formula, space group, case, observed, theory, remark, result
orthorhombic InB3N2Sb2, Pmm2, -, -, LAK, -, density of states within about 0.2 eV of the Fermi energy 0.064 states/eV per atom
monoclinic Mo3Ni2AgAl15, Cm, -, -, HSE06, doubtful: the cell isn't fully relaxed, E_f -0.1 eV per atom
trigonal Ga4Al4Sb5As3, P3m1, -, -, r2SCAN, -, a-axis lattice constant 4.214 Å; c-axis lattice parameter 27.80 Å; crystallographic density Dx 4.739 g/cm^3; mean nearest-neighbour distance 2.559 Å; minimum first-shell coordination distance d_min of As 2.470 Å; maximum distance from As to its first-shell neighbors 2.548 Å
monoclinic Sr2PdAg, P21/m, -, -, r2SCAN, -, density of states within about 0.2 eV of the Fermi energy 0.466 states/eV per atom
triclinic C6H3I2NSe3, P-1, "ε_[010] = +3%, uniaxial", -, r²SCAN+D3(BJ), -, V/N 18 Å3/atom
YSc2Ge4, Immm, -, -, PET-OMAD-S (machine-learned potential), -, E_f -0.8 eV per atom
rhombohedral GaAl3P3Sb, R3m, -, -, LDA, -, polycrystalline transverse sound velocity 3.590 km s⁻¹; Debye temperature from elastic wave velocities 425.2 K
monoclinic C9H3Cl2NO2S, C2/c, -, -, HSE06+D3, -, theoretical smallest direct gap 3.732 eV
Ta6Al7, R-3m, -1% uniaxial strain along [11-20], -, PET-OMat-S (machine-learned potential), -, V/N 16 Å3/atom
HP1-silicon disulfide, -, -, -, rev-vdW-DF2, -, electron effective mass 0.56 m0
Mn2Fe2CoNi3, Fmmm, -, -, PBEsol, "doubtful: the cells may differ in a second way, such as a distortion that only some of them made, so their differences needn't come from the stated change", E_f 0.0 eV per atom
ScInCr2O8, P-3m1, -, -, SevenNet-l3i5 (machine-learned potential), -, V/N 17 Å3/atom
cubic Be5Fe, F-43m, ferromagnetic (001) planes stacked antiferromagnetically, -, PBEsol, -, V/N 8 Å3/atom
AgNbO3, R-3, -, "AgNbO3 (Pbcm): band gap 2.8 eV (polycrystal, UV-vis absorption)", HSE06, -, theoretical E_gap 3.9 eV
cubic TiMoMn4, F-43m, -, -, LDA, -, theoretical E_gap 0.0 eV
hexagonal trinickel phosphide, P6322, -, Ni3P (I-4): volume 10.98 Å³/atom (diffraction), PBEsol, -, V/N 12 Å3/atom
monoclinic Sr2NiI, P21/m, cell parameters taken from Sr2PtI, -, r2SCAN, -, density of states within about 0.2 eV of the Fermi energy 0.507 states/eV per atom
rhombohedral TaV2N3, R32, -, -, HSE06, -, theoretical E_gap 0.0 eV
α-selenium dioxide, -, -, refractive index 1.76 (at 589 nm), r²SCAN+D4, -, strong-absorption edge at α = 10 × 10⁴ cm⁻¹ 4.395 eV; 589 nm reflectivity 13.25 %; index of refraction at 589 nm 2.145; extinction coefficient κ (λ = 589 nm) 0.000; index of refraction at 193 nm 1.896; extinction coefficient κ (λ = 193 nm) 1.274
GeIBr2, C2/m, at 1 GPa, -, evGW0@r²SCAN, -, theoretical smallest direct gap 4.810 eV
orthorhombic InSbTe3, Cmm2, -, -, HSE06+D3(BJ), doubtful: it includes the strain energy of another functional's geometry, configurational energy (Cmc21 ordering taken as zero) 35.15 meV/atom
orthorhombic cesium lead bromide, -, "-2.4% [010] uniaxial strain, lateral dimensions fixed", -, SOGGA11-X, -, theoretical smallest direct gap 5.449 eV; median energy of optical excitations 8.993 eV
triclinic C34H42N6NiS4, P-1, pressure: 3 GPa, "C34H42N6NiS4 (P-1) at ambient pressure: volume 10.96 Å³/atom (296 K, diffraction)", r²SCAN+rVV10, -, V/N 8 Å3/atom
rhombohedral mercury selenide, R3m, -, HgSe (F-43m): shear modulus 14.8 GPa (isotropic average of measured elastic constants), r2SCAN, -, Hill shear modulus 13.41 GPa; aggregate Young's modulus Y (VRH) 36.93 GPa; elastic tensor component C11 69.51 GPa; elastic tensor component C12 43.97 GPa; elastic tensor component C13 35.65 GPa; elastic tensor component C33 79.71 GPa